{"compound": "tetragonal CsPb2Br5", "space_group": "I4/mcm", "method": "r2SCAN+rVV10", "theoretical density [g cm⁻³]": 5.88, "E_hull (compound itself excluded from the hull) [meV atom⁻¹]": -17, "E_coh [eV/atom]": 3.14}
{"compound": "Mn1 O3 Zn1", "space_group": "R3c", "method": "r²SCAN", "calculated E_gap [eV]": 1.26}
{"compound": "P1 Pt1 Sc1", "space_group": "Pnma", "method": "HSE", "theoretical density [g cm⁻³]": 9.57, "E_hull (compound itself excluded from the hull) [meV atom⁻¹]": -54}
{"compound": "beta-SnS", "method": "r2SCAN+rVV10", "theoretical density [g cm⁻³]": 5.25, "E_hull (compound itself excluded from the hull) [meV atom⁻¹]": 23, "E_coh [eV/atom]": 3.77, "experimental value": "SnS (Pnma): cohesive energy = 682 kJ/mol (heats of formation); SnS (orthorhombic, Pnma): density = 5.08 g/cm³"}
{"compound": "Au1 Sc2 Si2", "space_group": "I4/mmm", "method": "GGA-PBE", "magnetization M [μ_B/atom]": 0.00}
{"compound": "Cd1 N1 Sc3", "space_group": "Pm-3m", "method": "r²SCAN", "formation energy [eV/atom]": -1.12}
{"compound": "O6 Sc1 Y3", "space_group": "R-3", "method": "r2SCANh", "calculated direct band gap [eV]": 6.04, "theoretical density [g cm⁻³]": 4.82}
{"compound": "Ge1 In1 Te3", "space_group": "P-31m", "method": "r2SCAN+rVV10", "calculated E_gap [eV]": 0.73}
{"compound": "LiAgPdI6", "space_group": "R3", "method": "HSE", "calculated direct band gap [eV]": 1.02}
{"compound": "Br6 K4 V1", "space_group": "Im-3m", "method": "r²SCAN", "magnetisation μ_0M computed with the r²SCAN functional [T]": 0.00}
{"compound": "K2Ag2SnSe4", "space_group": "P2/c", "method": "GGA-PBE", "calculated direct band gap [eV]": 0.82}
{"compound": "C2 Ga1 Mn6 Zn1", "space_group": "Fm-3m", "method": "r²SCAN", "magnetization M [μ_B/atom]": 0.00}
{"compound": "La2 Li1 O6 Ta1", "space_group": "R-3", "method": "G₀W₀@r2SCAN", "calculated difference between the direct and fundamental G0W0 band gaps without excitonic effects [eV]": 0.00}
{"compound": "Be1 C1 O3", "space_group": "Pma2", "method": "GGA-PBE", "V/N [A^3/atom]": 10.6}
{"compound": "Li2 O6 Tc1 W1", "space_group": "Pc", "method": "r2SCAN+U", "V/N [A^3/atom]": 10.2}
{"compound": "Ca2 Hf7 O16", "space_group": "R-3", "method": "r²SCAN", "V/N [A^3/atom]": 12.2, "experimental value": "volume = 12.21 Å³/atom (diffraction)"}
{"compound": "La2CuBr", "space_group": "Fm-3m", "method": "r²SCAN", "magnetization M [μ_B/atom]": 0.29}
{"compound": "Cs1 Cu1 H4", "space_group": "P4/mmm", "method": "r²SCAN", "theoretical density [g cm⁻³]": 2.94, "E_hull (compound itself excluded from the hull) [meV atom⁻¹]": 160, "E_coh [eV/atom]": 2.27}
{"compound": "Co1 Se1", "space_group": "F-43m", "method": "r2SCAN+rVV10", "theoretical density [g cm⁻³]": 5.54, "E_hull (compound itself excluded from the hull) [meV atom⁻¹]": 31, "E_coh [eV/atom]": 4.12, "experimental value": "Co1 Se1 (B8, P63/mmc): density = 7.647 g/cm³; Co1 Se1 (P63/mmc): cohesive energy = 721 kJ/mol (heats of formation)"}
{"compound": "As1 B1 O3", "space_group": "R3c", "method": "HSE", "calculated E_gap [eV]": 5.37}
{"compound": "K2GeBr6", "space_group": "Fm-3m", "method": "HSE06+D3", "formation energy [eV/atom]": -1.21}
{"compound": "Cs1 Mn1 Sb2", "space_group": "I4/mmm", "method": "r²SCAN", "theoretical density [g cm⁻³]": 5.08, "E_hull (compound itself excluded from the hull) [meV atom⁻¹]": 49, "E_coh [eV/atom]": 2.63, "density of states at the Fermi level [per eV per atom]": 0.40}
{"compound": "F6 H2 Na1 O6 P3", "space_group": "C2/c", "method": "evGW0 from r2SCAN", "smallest direct gap from eigenvalue self-consistent GW0 [eV]": 11.10}
{"compound": "O4 Pt1 U1", "space_group": "P21/c", "method": "r²SCAN", "calculated direct band gap [eV]": 0.91}